Computed values

Crystal, Space group, Case, Functional, Remark, Result, experiment
BaMgSn, P4/nmm, (001) surface, r²SCAN, -, workfunction 1.74 eV, -
Lu₅ScGa₁₀O₂₄, I4₁22, -, r²SCAN, -, ρ 7.43 g/cc; formation energy with respect to competing phases 9 meV per atom; cohesive energy per atom 5.83 eV atom⁻¹, -
H–Si(NH)–CH₂–Si–OCH₃ dimer system subjected to +1.5% applied strain, -, -, "VASP (PBE, initial state)", -, N 1s CLS -0.38 eV; Si 2p binding energy shift of the right atom 0.54 eV, -
"20 µm of 3C-SiC, doped to 4e15 cm⁻³", -, -, VASP (PBE), an upper limit, log₁₀ of the tunnelling current density J_t at the breakdown voltage -20 A/cm², -
wurtzite AlSb, P63mc, -, HSE, -, computed direct gap E_g^dir 1.62 eV, AlSb (F-43m): smallest direct gap = 2.22 eV (300 K)
Ba2CuAu, Amm2, -, GGA-PBE, -, formation enthalpy -0.39 eV atom⁻¹, -
InSnF3, P-3, -, HSE, -, computed direct gap E_g^dir 3.37 eV, -
BaScSn, P4/nmm, -, r²SCAN, -, magnetization M 0.00 Bohr magnetons per atom, -
nickel digermanide (NiGe₂), Fm3̄m, -, r2SCAN+rVV10, -, mean atomic volume 15.1 Å3/atom, -
GaAs doped with silicon to a concentration of 1.8×10¹⁴ cm⁻³ at a strain of +0.3%, -, -, VASP (PBEsol), the next with an even envelope, separation from the next energy level 9.90 meV, -
"Cu: the Cu(111) surface with 1 Cl, 2 Cu and 1 S added, structure b65cc6", -, -, r²SCAN, -, ΔE vs. initial structure -0.70 eV, -
Na-doped (10^19.83 cm⁻³) SnSe alloyed with 30% SnS and grown at 700 °C with an anion share of 1, -, -, VASP (PBEsol with hybrid band edges), "in holes, at the solubility limit", common logarithm of the doping limit per cubic centimetre 20.47, -
H₃CO–Si–CH₂–Si–NH₂ surface dimer under +1% strain, -, -, GGA-PBE, -, combined strain and steric hindrance energy 0.48 eV per dimer; IP 3.50 eV, -
strontium chromate (SrCrO₄), P2₁/m, -, HSE, -, computed direct gap E_g^dir 4.05 eV, -
Li2TiTeO6, Pnn2, -, HSE, -, computed E_g 4.23 eV, band gap = 3.67 eV
"Ge: germanium with 2 O added and 1 Ge removed, in charge state −2, structure f4db82", -, -, r²SCAN, -, ΔE vs. initial structure 0.43 eV, -
HfNi₆Sb, Fm3̄m, -, r²SCAN, -, magnetization M 0.00 Bohr magnetons per atom, -
YInF₆, P2₁/m, -, HSE, -, computed direct gap E_g^dir 7.19 eV, -
ThAu₃N, P4/nmm, -, r²SCAN, -, mean atomic volume 19.6 Å3/atom, -
CaMg₂S₃, P3̄m1, H in an interstitial position (Hᵢ), "the study of a defect (r2SCAN+rVV10, against HSE06's band edges)", -, "defect formation energy (DFE) with E_F at the center of the band gap, under defect-favoring growth conditions 2.01 eV", -
zinc cobaltite (ZnCo₂O₄), Fd3̄m, "ion: Zn, by: vacancy", the learned potential PET-MAD (on structures that it relaxed and DFT didn't), -, Zn vacancy migration barrier from a machine-learned potential 0.64 eV; Zn vacancy migration barrier for 3D diffusion (machine-learning potential) 0.64 eV, -
AcIr₃B₂, P6/mmm, -, r²SCAN, -, magnetization M 0.00 Bohr magnetons per atom, -
SrInS₂F, Pmmn, -, HSE, -, computed E_g 1.78 eV, -
antiperovskite Ca₃SnO, -, (1 1 0)-oriented surface, r2SCAN+rVV10, -, IP 1.94 eV, -
Ba2CuSi, Pmmn, -, r²SCAN, -, formation enthalpy -0.30 eV atom⁻¹, -
Pb₃BiO₄I, Cmcm, -, HSE06+D3, -, formation enthalpy -1.09 eV atom⁻¹, -
Sn dopant in Al₃₉Ga₉N₄₈ under an applied strain of +1%, -, -, HSE (32% exact exchange), -, formation energy relative to the unstrained binary compounds 4 meV per cation, -
Ca₅Sb₃F, P6₃/mcm, -, r²SCAN, -, ρ 4.09 g/cc; formation energy with respect to competing phases 46 meV per atom; cohesive energy per atom 3.80 eV atom⁻¹, -
Ti₄(CN₂)N₄, Immm, -, r²SCAN, -, formation enthalpy -1.34 eV atom⁻¹, -
gallium-doped germanium grown at 700 °C with a dopant concentration of 10^20.17 cm⁻³, -, -, VASP (PBEsol with hybrid band edges), "in holes, at the solubility limit", common logarithm of the doping limit per cubic centimetre 20.49, -
Li4BrCl3, Pm-3m, -, r²SCAN, -, ion-clamped dielectric constant (r²SCAN) 2.92, -
"Si: silicon with 1 In and 2 Si added, in charge state +2, structure 913acc", -, -, our DFT code (PBEsol), -, ΔE vs. initial structure -0.35 eV, -